Computed values

| crystal | symmetry | functional | volume [Å³ per atom] | experiment |
|---|---|---|---|---|
| chalcopyrite zinc tin antimonide | - | r²SCAN | 31.5 | - |
| MnCu8 | I4/mmm | r²SCAN | 11.8 | - |
| Nb3TeI7 | R3m | r²SCAN+rVV10 | 32.8 | - |
| chalcopyrite-type LiPN2 | - | r²SCAN | 9.3 | volume 9.31 Å³/atom (diffraction) |
| Hf4ZnN2 | Cmcm | r²SCAN | 14.9 | - |
| magnesium orthogermanate | Cmc21 | r²SCAN0 | 9.2 | Mg2GeO4 (Fd-3m): volume 10.01 Å³/atom (diffraction) |
| HfTe4 | P4/mcc | r²SCAN | 32.3 | - |
| Y4Ni3Ge | Pm | r²SCAN | 20.9 | - |
| Ta3W2Mo4 | P-3m1 | r²SCAN+rVV10 | 16.2 | - |
| GeV2O7 | Pa-3 | HSE06 | 14.6 | - |
| CaBi4S7 | Cm | r²SCAN+rVV10 | 25.6 | - |
| Mn4N3 | I4/mmm | r²SCAN | 10.1 | - |
| CdAl4As4Se | Cm | r²SCAN+rVV10 | 23.6 | - |
| Ag4SbSe5 | I4/m | r²SCAN | 21.7 | - |
| dicesium trisulfide | Cmc21 | r²SCAN+rVV10 | 33.4 | volume 34.21 Å³/atom (diffraction) |
| BiCuPtS3 | P212121 | r²SCAN | 20.2 | volume 20.32 Å³/atom (diffraction) |
| FeSi-type osmium monosilicide | - | r²SCAN | 13.5 | volume 13.22 Å³/atom (diffraction) |
| Ag2InAlO4 | P-3m1 | HSE06 | 12.9 | - |
| wilhelmkleinite (ZnFe2(AsO4)2(OH)2) | - | r²SCAN+U | 11.1 | volume 10.94 Å³/atom (diffraction) |
| Y2CuS | Cmcm | r²SCAN | 21.6 | - |
| Nb5Rh | Cmmm | GGA-PBEsol | 16.8 | - |
| HfRhSi | Pnma | r²SCAN | 15.6 | - |
| KAlSiO4 | P31c | HSE06 | 14.6 | volume 14.32 Å³/atom (diffraction) |
| Ag7Sn | P-6m2 | r²SCAN+rVV10 | 17.6 | - |